Computed values

When LaYAl2O6 (space group R32) (+1.8% shear strain between [1-100] and [0001]) is calculated with PBE, the E_strain is -0.261 meV/atom and the shear stress is 1.380 GPa.
When N8SiTi5 (space group R-3m) is calculated with PET-MAD-S 1.6 (machine-learned potential) (remark: without LO-TO splitting), the ω_max(Γ) is 834 cm⁻¹.
When rhombohedral rubidium germanium triiodide ((10-10)-plane biaxial strain: -3%) is calculated with PBEsol (remark: doubtful: the k-mesh, or the interpolation on it, may be too coarse), the E_strain is 8.360 meV/atom.
We ran PBE+U on BaMnO7Se2 (space group Ama2) and found that its magnetic moment per atom is 0.00 Bohr magnetons per atom.
When N2SSiSr6 (space group P4/mmm) is calculated with PET-MAD-S 1.6 (machine-learned potential), the cell volume per atom is 26.3 Å³ per atom.
We ran PBE+U on Au2Gd3InPt (space group Pnma) and found that its maximum local spin moment is 6.970 μB.
When TiTa2NbRu4 (space group Cmmm) (at 4 GPa) is calculated with PBE, the cell parameter a is 6.576 Å, the lattice parameter b is 8.656 Å, the lattice parameter c is 4.326 Å, the density is 12.23 g/cm^3, the average nearest-neighbour interatomic distance is 2.686 Å and the minimum first-shell distance around Ru is 2.633 Å.
In the lab, LaTe (Fm-3m) shows a band gap of 0 eV (NaCl type, a metal, no gap). We ran WC on B1 lanthanum monotelluride and found that its calculated band gap is 0.00 eV.
We ran PBE+D3(BJ) on ordered Sn0.5Ge0.5F4 (space group C2/m) (uniaxially strained by +1% along [010]) and found that its E_strain is 0.955 meV/atom and its uniaxial stress (tension positive) is 2.317 GPa.
We ran PBE+D3(BJ) on As5O12P3 (space group P1) and found that its cell volume per atom is 15.0 Å³ per atom.
When ordered Mg0.25Cd0.75O (space group Pmm2) (at a pressure of 10 GPa) is calculated with PBE, the cell volume per atom is 12.1 Å³ per atom.
When YAlO3 (yttrium monoaluminate) (space group Cc) is calculated with GW (G0W0 from PBE), the calculated direct gap E_g,dir is 5.546 eV.
When Cu2InAlO4 (space group P-3m1) is calculated with GW (G0W0 from PBE), the calculated direct gap E_g,dir is 2.650 eV.
We ran PET-OMat-S (machine-learned potential) on O8Si3W (space group C2/m) (remark: without LO-TO splitting) and found that its ω_max(Γ) is 890 cm⁻¹.
When CsGdO8W2 (space group C2/c) is calculated with PBE+U, the cell volume per atom is 14.6 Å³ per atom.
We ran r2SCAN on brannerite-type zinc metavanadate (space group C2/m) and found that its hole effective mass m_h* harmonically averaged over directions is 1.258 mₑ.
When AlCu3Ni2 (space group Pm) is calculated with PET-OMat-S (machine-learned potential), the lowest zone-centre optic mode frequency (negative when imaginary) is 58.90 cm⁻¹.
We ran PBEsol on a two-dimensional crystal of SiS2 (silicon(IV) sulfide) (same cell size and shape as GeS2) and found that its effective mass of electrons is 0.31 mₑ.
We ran LDA on ordered HgS0.75Te0.25 (space group P-4m2) (chemically ordered, Pmm2) and found that its cell volume per atom is 26.9 Å³ per atom.
We ran MACE-MPA-0 (machine-learned potential) on BaO9Sr2Ti3 (space group Cmmm) (remark: without LO-TO splitting) and found that its ω_max(Γ) is 763 cm⁻¹.
We ran PBE on Al3Ru3Ti2 (space group P-4m2) ((100)-plane biaxial strain: -0.8%) and found that its cell volume per atom is 14.6 Å³ per atom.
We ran LDA on ordered W0.5Mo0.5S0.5Se1.5 (space group P3m1) and found that its hole effective mass m_h* harmonically averaged over directions is 0.811 mₑ.
In the lab, Al2O3 (C2/m) shows a volume of 9.37 Å³/atom (diffraction). We ran PBEsol on theta-aluminum(III) oxide and found that its cell volume per atom is 9.4 Å³ per atom.
When a sheet of In3GaS4 (-0.5% biaxial strain in its plane) is calculated with SevenNet-0 (machine-learned potential), the E_strain is 0.412 meV/atom and the mean in-plane stress (σ_xx + σ_yy)/2 (negative in compression) is -0.417 N/m.
We ran PET-OMat-S (machine-learned potential) on Co3Cu (space group P-3m1) and found that its single-crystal elastic constant C44 is 61.57 GPa, its ν_VRH is 0.298, its polycrystalline P-wave velocity is 5.439 km/s, its transverse elastic wave velocity in the polycrystal is 2.920 km/s and its elastic Debye temperature θ_D is 435.8 K.
When CsLuC2O6 (space group C2/c) (+1% uniaxial strain along [100]) is calculated with PBE, the effective mass of electrons is 1.01 mₑ.
When SiAl2 (space group P6222) is calculated with PBEsol, the ΔH_f is 0.11 eV per atom.
We ran HSE06@PBE on CdAs2O6 (cadmium metaarsenate) (space group P-31m) and found that its calculated band gap is 3.95 eV.
When GeSn2N4 (space group P21/m) (+3.6% shear strain between [100] and [010]) is calculated with AM05, the effective mass of electrons is 0.14 mₑ.
We ran rVV10 on CrNbS4 (space group P-6m2) (remark: doubtful) and found that its lowest zone-centre optic mode frequency (negative when imaginary) is 25.36 cm⁻¹.
We ran MACE-MPA-0 (machine-learned potential) on Al2NbNi (space group Fm-3m) and found that its incompressibility is 147 GPa.
We ran LDA on NbW3Te8 (space group P-6m2) and found that its cell volume per atom is 24.3 Å³ per atom.